First-principles data

Q: What does HSE06@PBE give for Na6SbPS8 in P-4?
A: The computed energy gap is 2.8 eV.

Task: estimate the PBE+U result for the (10-10) surface of delafossite CuInO2 in R-3m (3.8 Å film).
Answer: work function φ 4.9 eV

Q: What does DFT-LDA give for a sheet of WSeS (remark: doubtful)?
A: The E$_{vac}$ − E$_{VBM}$ is 5.7 eV.

Q: What does rev-vdW-DF2 give for a two-dimensional crystal of LiFeI$_{4}$ in C2/m, monoclinic (1-layer)?
A: The work function φ is 5.9 eV.

In experiments on Ag (Fm-3m), the band gap is 0 eV (a metal, no gap).
Q: What does WC+SOC give for Ag in Fm-3m?
A: The computed energy gap is 0.0 eV.

Q: What does r²SCAN give for GeSb$_{2}$Te$_{4}$ in C2/m, monoclinic?
A: The volume per atom is 30 Å^3/atom.

Q: What does r2SCAN+rVV10 give for the (110) FeCoB surface in Fmmm, orthorhombic (7.1 Å thin film)?
A: The electronic density of states near the Fermi level (within about 0.2 eV) is 0.598 states/eV per atom, the spin polarization ratio near the Fermi energy is -42.85 % and the maximum local spin moment is 2.953 Bohr magnetons.

Q: What does GGA-PBEsol give for a neutral Mo vacancy (site 1 of 2) in WMoN2 in P3m1 (32-atom cell, from the pure elements)?
A: The defect formation energy is 0.9 eV.

Q: What does PET-OMAD-S (machine-learned potential) give for Sn substituting for Sb in In4SbAs3 in P-43m (1 in 4)?
A: The energy of substitution is 0.8 eV.

Task: estimate the PET-OMAD-S (machine-learned potential) result for the (100) orthorhombic PtSi surface in Pnma, orthorhombic (11.2 Å thin film).
Answer: γ$_{surf}$ 1.6 J m⁻²

Q: What does GGA-PBEsol give for the (100) surface of BaSrHf2O6 in I-42m (8.7 Å film)?
A: The mean NN distance is 2.122 angstrom, the film thickness (nucleus to nucleus) is 7.772 angstrom and the shortest interatomic distance is 1.926 angstrom.

Q: What does PET-MAD-S 1.6 (machine-learned potential) give for a Sb atom occupying a Sn lattice site (Sb$_\text{Sn}$) in ZrSnTe$_{4}$ in P-3m1, trigonal (1/4 substitution) (remark: doubtful: it includes the strain energy of another functional's geometry)?
A: The energy of substitution is 0.3 eV.

Q: What does GGA-PBEsol give for Hf substituting for Mn in MnB2 in P6/mmm (1 in 8)?
A: The electronic density of states near the Fermi level (within about 0.4 eV) is 0.343 states/eV per atom, the spin polarization ratio near the Fermi energy is -3.73 %, the total spin magnetic moment of the cell is 2.784 Bohr magnetons and the maximum local spin moment is 2.175 Bohr magnetons.

Q: What does r2SCAN+D3(BJ) give for InGaTe$_{2}$ in P3m1, trigonal?
A: The a is 4.191 angstrom and the lattice constant c is 26.09 angstrom.

Task: estimate the r²SCAN result for the (11-20) surface of BaSrO2 in R-3m (5.7 Å film).
Answer: γ$_{surf}$ 1.2 J m⁻²

Task: estimate the GGA-PBEsol result for PbSiGe$_{3}$C$_{5}$ in R3m, rhombohedral.
Answer: alloy formation enthalpy from the R3m parent compounds PbSi$_{4}$C$_{5}$ and PbGe$_{4}$C$_{5}$ 10.39 meV atom⁻¹